Q: What does DFT (r2SCAN) give for TiGeO4 (P21212)?
A: The volume is 10 Å³ per atom.

Q: What does PET-OMat-S (machine-learned potential) give for WPt2 (Immm)?
A: The volume is 15 Å³ per atom.

Task: estimate the DFT (r2SCAN) result for Be5STe4 (R3m).
Answer: volume 21 Å³ per atom

Task: estimate the PET-OMat-S (machine-learned potential) result for Ag3Sb (Pmmn) (+2.25% biaxial strain in the (010) plane).
Answer: volume 20 Å³ per atom
Measurements on unstrained Ag3Sb (Pmmn) find a volume of 19.03 Å³/atom (diffraction).

Q: What does rVV10 give for Sc2AsPSe8 (C2)?
A: The volume is 26 Å³ per atom.

Q: What does CHGNet 0.3.0 (machine-learned potential) give for CaIn2La4N2Sr (I4/mmm) (+1.2% uniaxial strain along [110])?
A: The volume is 27 Å³ per atom.

Q: What does DFT (r2SCAN) give for Si2GeSn (P3m1) (at 0.5 GPa)?
A: The volume is 24 Å³ per atom.

Q: What does hybrid DFT (HSE06) give for MoSe6W (C2/m)?
A: The volume is 22 Å³ per atom.

Task: estimate the r2SCAN+SOC result for AuTa5 (Cmmm).
Answer: volume 18 Å³ per atom

Q: What does hybrid DFT (HSE06) give for AlInPt6 (P4/mmm)?
A: The volume is 15 Å³ per atom.

Task: estimate the hybrid DFT (HSE06) result for AsCaCdPSr (Cmc21).
Answer: volume 26 Å³ per atom

Q: What does PET-MAD-S 1.6+D3(BJ) (machine-learned potential) give for alpha-As2Te3 (C2/m) (+1% biaxial strain in the (001) plane)?
A: The volume is 30 Å³ per atom.
In the lab, unstrained As2Te3 (C2/m) shows a volume of 28.47 Å³/atom (diffraction).

Q: What does PET-OMat-S (machine-learned potential) give for W3Ta (R-3m)?
A: The volume is 17 Å³ per atom.

Task: estimate the DFT (LDA) result for CuNiPdSi (I-4m2).
Answer: volume 12 Å³ per atom

Task: estimate the rev-vdW-DF2 result for CuPdTi6 (Pm-3).
Answer: volume 16 Å³ per atom

Task: estimate the PET-OMat-S (machine-learned potential) result for ScCo4Zn (F-43m) (+3% uniaxial strain along [111]).
Answer: volume 13 Å³ per atom

Task: estimate the DFT (PBEsol) result for MnPt4 (I4/m).
Answer: volume 15 Å³ per atom

Task: estimate the DFT (r2SCAN) result for RbKNb2O6 (R3m).
Answer: volume 13 Å³ per atom

Q: What does SCAN+rVV10 give for β-hafnium nitride bromide (R-3m)?
A: The volume is 18 Å³ per atom.
As measured, HfNBr (Pmmn) has a volume of 21.12 Å³/atom (diffraction).

Task: estimate the HISS result for Ag3In2Ni (Pm) (remark: doubtful: it relaxed to a cell whose proportions differ from the given one's by over 8%).
Answer: volume 18 Å³ per atom

Q: What does DFT (PBEsol) give for C6Li2N6RuZn (Fm-3m)?
A: The volume is 18 Å³ per atom.

Task: estimate the hybrid DFT (HSE06) result for Br4K2O2Os (I4/mmm).
Answer: volume 29 Å³ per atom

Q: What does DFT (PBEsol) give for Cu5F8In (I-4) (remark: doubtful)?
A: The volume is 13 Å³ per atom.

Q: What does DFT (PBEsol) give for Ba2ZnWO6 (Fm-3m)?
A: The volume is 13 Å³ per atom.
Measurements on it find a volume of 13.37 Å³/atom (diffraction).

Task: estimate the DFT (PBEsol) result for C2N2TaZr3 (Cmmm).
Answer: volume 12 Å³ per atom

Q: What does HSE12s give for Mo2NSn (P63/mmc)?
A: The volume is 15 Å³ per atom.

Q: What does DFT (LDA) give for BaCaSe2 (P63/mmc)?
A: The volume is 29 Å³ per atom.

Task: estimate the HSE06+D3 result for Cl2SZn2 (P-3m1).
Answer: volume 19 Å³ per atom

Q: What does MACE-MPA-0 (machine-learned potential) give for Au4Rb4SSe2Te (Imm2) (at 2 GPa)?
A: The volume is 32 Å³ per atom.

Q: What does rev-vdW-DF2 give for B2 ruthenium aluminide (-2.4% uniaxial strain along [001])?
A: The volume is 13 Å³ per atom.
When unstrained RuAl (Pm-3m) is measured, the volume is 13.39 Å³/atom (diffraction).

Q: What does PET-OMat-S (machine-learned potential) give for CsHgNaTe2 (I-4m2)?
A: The volume is 38 Å³ per atom.

Task: estimate the DFT (PBEsol) result for BaPbS2 (Pm).
Answer: volume 29 Å³ per atom